Computed values

| formula | symmetry | method | remark | result | measured |
|---|---|---|---|---|---|
| Sn5GeSe6 | C2/m | r²SCAN+rVV10 | - | reflectance (450 nm) 67 %; reflectance (550 nm) 66 %; reflectance (633 nm) 62 %; reflectance (650 nm) 61 % | - |
| Au5In3 | Cmcm | r2SCAN | - | mean Bader charge (Au) -0.49 e; mean Bader charge (In) 0.82 e | - |
| BiInNbO6 | P4_2nm | r2SCAN | - | net magnetic moment 0.00 μB per atom | - |
| Ni5CuGe2 | Pbam | r2SCAN | - | theoretical band gap 0.00 eV | - |
| TaNbO2N2 | C2/m | HSE06 | - | theoretical least direct gap 3.13 eV; theoretical band gap with spin-orbit coupling 3.05 eV; theoretical least direct gap with spin-orbit coupling 3.13 eV | - |
| Hf2Ru5AlB2 | P4/mbm | r2SCAN | - | wavelength (dip in reflectance) 660 nm; reflectance (dip in reflectance) 41 % | - |
| LaTiNbO6 | P-31c | r2SCAN | - | electron mass (in the ab plane) 5.8 m_e; electron mass (along c) 6.2 m_e | - |
| K3NaMg2Pb2 | Pm | r2SCAN | - | volume 38.0 Å³ per atom | - |
| Zr2Ni2Pd2InAl | P-4m2 | r2SCAN | metallic, and in good metals electrons carry most of the heat | bulk over shear modulus 4.12; longitudinal sound speed 4.96 km/s; transverse sound speed 2.12 km/s; mean sound speed 2.40 km/s; Debye temperature 283 K; minimum lattice thermal conductivity 0.81 W/(m K) | - |
| Ba8Mn8O23 | Amm2 | HSE06 | - | theoretical least direct gap 3.27 eV | - |
| La4GeBiS2 | P2/m | r²SCAN+rVV10 | - | shear modulus 38.0 GPa; Young's modulus 95.9 GPa; Poisson ratio 0.26; density 6.35 g/cm³; hydrostatic bulk modulus 66.7 GPa; universal anisotropy index 1.2 | - |
| TiW | Fd-3m | r2SCAN | - | log moment slope with log volume 9.49; hydrostatic bulk modulus 181 GPa | - |
| TiPtAu | P4/nmm | r2SCAN | - | permittivity at 633 nm (ε1) 17; permittivity at 633 nm (ε2) 23 | - |
| SbAsO4 | C2/c | r2SCAN | - | volume 12.4 Å³ per atom | SbAsO4 (P21/m): volume 14.65 Å³/atom (diffraction) |
| NaTl2ScCl6 | P2_1/c | r²SCAN + SOC | - | valence spin splitting 0.00 meV; valence spin splitting coefficient α 0.00 eV Å; conduction spin splitting 0.00 meV; conduction spin splitting coefficient α 0.00 eV Å | - |
| ZnTa2(P2O7)3 | P2_1/c | r²SCAN shifted to the HSE06 gap | - | refractive index at 589 nm (at 6° from a) 1.70; refractive index at 589 nm (along b) 1.71; refractive index at 589 nm (nearly perpendicular to the ab plane) 1.74 | - |
| SrAuBi | P6_3/mmc | r²SCAN+rVV10 | - | elastic constant (C11) 117 GPa; elastic constant (C12) 65.9 GPa; elastic constant (C13) 19.9 GPa; elastic constant (C33) 56.8 GPa; elastic constant (C44) 21.3 GPa | - |
| C5H10N2O6 | P2_1 | r²SCAN+rVV10 | - | hole mass (along b) 5.0 m_e; hole mass (along a) 12 m_e | - |
| Th3N4 | R-3m | HSE06 | - | theoretical band gap 2.39 eV | band gap 1.7 eV |
| LaZn3Al | I4mm | r2SCAN | - | formation energy -0.42 eV per atom | - |
| IrWSe4 | Cm | HSE06 | - | theoretical least direct gap 1.29 eV | - |
| Rb3BiSe3 | P213 | r²SCAN+rVV10 | - | volume 36.6 Å³ per atom | - |
| Au2F5 | C2/c | HSE06 | - | theoretical band gap 0.79 eV | - |
| Li2FeRh3O8 | R-3m | r²SCAN+U | - | resistivity times mean free path along worst axis 104 ×10⁻¹⁶ Ω m²; spin polarisation of current -100 % | - |